Calculated properties

GaSb [P4/mmm] by DFT (PBEsol) (remark: without LO-TO splitting) => highest zone-center phonon 106 cm⁻¹; vs expt.: GaSb (zinc blende, F-43m): highest zone-centre phonon = 225.6 cm⁻¹ (Raman scattering)
MgC2 [I4/mmm] by rSCAN (remark: without LO-TO splitting) => highest zone-center phonon 1951 cm⁻¹
Ga2SeS, sheet by PET-MAD-S 1.6+D3(BJ) (machine-learned potential) (remark: without LO-TO splitting) => highest zone-center phonon 346 cm⁻¹
ordered AlP0.25As0.75 [Cm] by GFN1-xTB (tight binding) (remark: without LO-TO splitting) => highest zone-center phonon 393 cm⁻¹